DFT results

optB88-vdW predicts that zinc sulfide (space group P3m1) has a calculated direct band gap of 1.958 eV. In experiments on ZnS (F-43m), the band gap is 3.7 eV (295 K, optical transmission). SCAN0 gives RaSb2O6 (space group P-31m) a calculated direct band gap of 5.735 eV. PBE0 gives wurtzite mercury sulfide (space group P63mc) a calculated direct band gap of 1.066 eV. When HgS (α (cinnabar, hexagonal), P3121) is measured, the band gap is 2.0 eV. r²SCAN predicts that Sr3SiS (space group Pm-3m) has a calculated direct band gap of 0.316 eV. rVV10 predicts that C11H20N2O3 (space group P1) has a calculated direct band gap of 4.708 eV. PBEsol0 gives LaAsS4 (space group I41/a) a calculated direct band gap of 2.219 eV. LAK gives Ag2SrSnSe4 (space group I-42m) a calculated direct band gap of 0.978 eV. MGGAC predicts that chalcopyrite CuInS2 (space group I-42d) (+3% uniaxial strain along [100]) has a calculated direct band gap of 0.617 eV. In the lab, unstrained CuInS2 (I-42d) shows a band gap of 1.54 eV (direct). evGW@r²SCAN predicts that pentafluorophenylsilver (space group Cmcm) (shear strain of +1.12% between the [001] and [100] directions) has a calculated direct band gap of 6.142 eV. evGW0@r²SCAN predicts that Hf3Si2GeN8 (space group Cm) (at p = 10 GPa) has a calculated direct band gap of 1.659 eV. HSE gives Pd2BaS4 (space group P21/m) a calculated direct band gap of 1.972 eV. r²SCAN gives CoBaAgH6 (space group F-43m) (constrained to the NaBaCoH6 lattice) a calculated direct band gap of 2.531 eV. HSE predicts that tantalum diselenide (space group P21/c) (remark: doubtful) has a calculated direct band gap of 0.756 eV. GW (G0W0 from HSE06) predicts that K4Na2SbBi (space group P-6m2) (under uniaxial strain of -2.4% in the [1-100] direction) has a calculated direct band gap of 0.870 eV. r²SCAN+D3(BJ) gives GeBrF3 (space group Cmc21) (at p = 3 GPa) a calculated direct band gap of 4.165 eV. r²SCANh predicts that C4H5BrN2O (space group P-1) has a calculated direct band gap of 5.011 eV. HSE06+D3 predicts that CrO2Cl2 (space group P21) (at p = 0.5 GPa) has a calculated direct band gap of 3.629 eV. PBEsol+D3 predicts that cadmium metagermanate (space group R-3c) has a calculated direct band gap of 1.132 eV. HSE gives KLiZn3O4 (space group Cm) a calculated direct band gap of 3.329 eV. HSE06+D3(BJ) predicts that ZrSn2S6 (space group R-3) has a calculated direct band gap of 1.716 eV and a hole effective mass m_h* harmonically averaged over directions of 0.561 m_e. HSE06+D3 predicts that C8H8O2Te2 (space group P-1) has a calculated direct band gap of 1.280 eV. HSE gives Al4Ga2LuP7 (space group Imm2) (at p = 2 GPa) a calculated direct band gap of 1.966 eV. GW (G0W0 from r²SCAN) predicts that C15H10O2 (space group P-1) (at p = 0.5 GPa) has a calculated direct band gap of 3.488 eV. DD-RSH-CAM gives C2H8Cl2N4Te2Zn (space group P-1) a calculated direct band gap of 5.166 eV.